W<sub>5</sub>TaTi<sub>2</sub> (C2/m, No. 12), under biaxial strain of +3% in the (001) plane by AM05 → DOS near E<sub>F</sub> (about ±0.2 eV) 0.857 states/eV per atom
In<sub>2</sub>Ni<sub>4</sub>ScLa (P-6m2, No. 187) by LDA → DOS near E<sub>F</sub> (about ±0.2 eV) 0.677 states/eV per atom
GaV<sub>2</sub>C (P6<sub>3</sub>/mmc, No. 194), under biaxial strain of +3% in the (0001) plane by GGA-PBEsol → DOS near E<sub>F</sub> (about ±0.2 eV) 0.574 states/eV per atom, strain energy 21.19 meV/atom, mean in-plane normal stress in the tension-positive convention 9.344 GPa
Ta<sub>3</sub>WZr<sub>2</sub> (R-3m, No. 166) by r²SCAN → DOS near E<sub>F</sub> (about ±0.2 eV) 1.428 states/eV per atom, free-carrier plasma energy averaged over all directions 3.845 eV, ħω_p,ab 3.792 eV, bare c-axis plasma frequency ω<sub>p</sub>,c 3.949 eV, (ρλ)_avg over directions 9.894 10⁻¹⁶ Ω m², in-plane ρλ product 10.37 10⁻¹⁶ Ω m²
PtNi (R-3m) by LDA → DOS near E<sub>F</sub> (about ±0.2 eV) 1.653 states/eV per atom, ⟨v<sub>F</sub>⟩ 3.109 10⁵ m/s, electron spin polarization in an energy window around E<sub>F</sub> -59.49 %, maximum local spin moment 0.734 μB [experiment: Ni0.5Pt0.5 (alloy, Fm-3m): ordered moment 0.28 μB (for Ni, magnetic diffuse neutron scattering)]
BaIn4Ge2Si (P4/mmm) by GGA-PBEsol → DOS near E<sub>F</sub> (about ±0.2 eV) 0.442 states/eV per atom
Co<sub>2</sub>RuFeZr<sub>2</sub>Sc<sub>2</sub> (I4mm, No. 107) by r2SCAN-L → DOS near E<sub>F</sub> (about ±0.2 eV) 0.406 states/eV per atom
TiCo2Pt (P4/mmm), -1.5% biaxial strain in the (001) plane by r2SCAN+rVV10 (remark: doubtful) → DOS near E<sub>F</sub> (about ±0.2 eV) 0.489 states/eV per atom, ⟨v<sub>F</sub>⟩ 3.214 10⁵ m/s, electron spin polarization in an energy window around E<sub>F</sub> -89.42 %, maximum local spin moment 1.397 μB, strain energy 6.830 meV/atom, mean in-plane normal stress in the tension-positive convention -5.901 GPa
Sn<sub>3</sub>Se<sub>4</sub>Te<sub>2</sub> (P-3m1, No. 164), uniaxially strained by -1.6% along [11-20] by r2SCAN+D3(BJ) → DOS near E<sub>F</sub> (about ±0.2 eV) 0.168 states/eV per atom, strain energy 1.509 meV/atom, stress along the uniaxial loading direction (positive for tension) -1.091 GPa
TaFePtPd (I-4m2) by r²SCAN → DOS near E<sub>F</sub> (about ±0.2 eV) 0.690 states/eV per atom, ⟨v<sub>F</sub>⟩ 2.954 10⁵ m/s, electron spin polarization in an energy window around E<sub>F</sub> -55.38 %, maximum local spin moment 2.606 μB
AlZn<sub>2</sub>Nb (P4/mmm, No. 123) by optB86b-vdW → DOS near E<sub>F</sub> (about ±0.2 eV) 0.238 states/eV per atom, ⟨v<sub>F</sub>⟩ 6.530 10⁵ m/s
ZnSr<sub>2</sub>Mg (P4/mmm, No. 123) by LDA → DOS near E<sub>F</sub> (about ±0.2 eV) 0.703 states/eV per atom, ⟨v<sub>F</sub>⟩ 4.051 10⁵ m/s
Cu<sub>2</sub>V<sub>3</sub> (I4/mmm, No. 139) by r²SCAN → DOS near E<sub>F</sub> (about ±0.2 eV) 0.700 states/eV per atom, free-carrier plasma energy averaged over all directions 3.921 eV, ħω_p,ab 4.341 eV, bare c-axis plasma frequency ω<sub>p</sub>,c 2.903 eV, (ρλ)_avg over directions 10.43 10⁻¹⁶ Ω m², in-plane ρλ product 8.581 10⁻¹⁶ Ω m²
C3Si5 (R3m) by MS-PBEl → DOS near E<sub>F</sub> (about ±0.2 eV) 0.146 states/eV per atom
SnMnZn (P4/nmm, No. 129) by PBEsol+SOC (remark: not the ground state) → DOS near E<sub>F</sub> (about ±0.2 eV) 0.749 states/eV per atom, maximum local spin moment 2.963 μB, largest single-atom μ<sub>orb</sub> (magnitude) 0.016 μB
Al<sub>2</sub>NiCo (P4/mmm, No. 123), in the CoNiZn<sub>2</sub> lattice by r2SCAN+SOC → DOS near E<sub>F</sub> (about ±0.2 eV) 0.247 states/eV per atom, maximum local spin moment 0.951 μB, largest single-atom μ<sub>orb</sub> (magnitude) 0.027 μB
Zn<sub>2</sub>RuZr<sub>2</sub> (I4/mmm, No. 139) by r²SCAN → DOS near E<sub>F</sub> (about ±0.2 eV) 0.662 states/eV per atom, free-carrier plasma energy averaged over all directions 2.912 eV, ħω_p,ab 3.204 eV, bare c-axis plasma frequency ω<sub>p</sub>,c 2.212 eV, (ρλ)_avg over directions 19.30 10⁻¹⁶ Ω m², in-plane ρλ product 16.42 10⁻¹⁶ Ω m²
Mo2CSi (Pmm2) by GGA-PBEsol → DOS near E<sub>F</sub> (about ±0.2 eV) 0.483 states/eV per atom, ⟨v<sub>F</sub>⟩ 4.051 10⁵ m/s, shear modulus (VRH average) 91.44 GPa, Hill-averaged Young's modulus 244.4 GPa, free-carrier plasma energy averaged over all directions 4.449 eV, (ρλ)_avg over directions 12.03 10⁻¹⁶ Ω m²
GaSc<sub>3</sub>N (Pm-3m, No. 221) by WC → DOS near E<sub>F</sub> (about ±0.2 eV) 0.441 states/eV per atom
Sc<sub>2</sub>S (P-3m1, No. 164) by LAK → DOS near E<sub>F</sub> (about ±0.2 eV) 1.080 states/eV per atom, ⟨v<sub>F</sub>⟩ 2.500 10⁵ m/s
Zn<sub>2</sub>Sc (P6/mmm, No. 191) by HSE → DOS near E<sub>F</sub> (about ±0.2 eV) 0.487 states/eV per atom, ⟨v<sub>F</sub>⟩ 6.396 10⁵ m/s
Co<sub>2</sub>CsP<sub>2</sub> (I4/mmm, No. 139) by vdW-DF3-opt1 → DOS near E<sub>F</sub> (about ±0.2 eV) 0.443 states/eV per atom
BaSrCaFeO6 (F-43m) by r2SCAN+rVV10 → DOS near E<sub>F</sub> (about ±0.2 eV) 0.362 states/eV per atom, electron spin polarization in an energy window around E<sub>F</sub> -99.92 %, maximum local spin moment 2.448 μB
ZnPd<sub>2</sub>Mg (P4/mmm, No. 123) by r2SCAN+rVV10 → DOS near E<sub>F</sub> (about ±0.2 eV) 0.236 states/eV per atom, ⟨v<sub>F</sub>⟩ 10.20 10⁵ m/s
Al<sub>3</sub>PtWTi (Amm2, No. 38), uniaxially strained by -3% along [010] by GGA-PBEsol → DOS near E<sub>F</sub> (about ±0.2 eV) 0.301 states/eV per atom, strain energy 5.918 meV/atom, stress along the uniaxial loading direction (positive for tension) -4.267 GPa
Ag<sub>4</sub>SrSb<sub>2</sub> (R-3m, No. 166), +3% strain along [11-20], no Poisson relaxation by r2SCAN+SOC → DOS near E<sub>F</sub> (about ±0.2 eV) 0.107 states/eV per atom
GaRhNa (P4/nmm, No. 129) by PBEsol+SOC → DOS near E<sub>F</sub> (about ±0.2 eV) 0.346 states/eV per atom
Sn4CO (P2/m) by WC → DOS near E<sub>F</sub> (about ±0.2 eV) 0.307 states/eV per atom
MoN (P6<sub>3</sub>/mmc, No. 194), uniaxially strained by -0.5% along [0001] by r²SCAN → DOS near E<sub>F</sub> (about ±0.2 eV) 0.358 states/eV per atom, strain energy 0.486 meV/atom, stress along the uniaxial loading direction (positive for tension) -3.182 GPa
GeIn<sub>2</sub>S<sub>2</sub>Te<sub>2</sub> (R3m, No. 160), in the SnIn<sub>2</sub>S<sub>2</sub>Te<sub>2</sub> lattice by r2SCAN+rVV10 → DOS near E<sub>F</sub> (about ±0.2 eV) 0.235 states/eV per atom
Ru2Al3 (I4/mmm) by HSE → DOS near E<sub>F</sub> (about ±0.2 eV) 0.192 states/eV per atom
CuAl (P6/mmm, No. 191) by HSE → DOS near E<sub>F</sub> (about ±0.2 eV) 0.254 states/eV per atom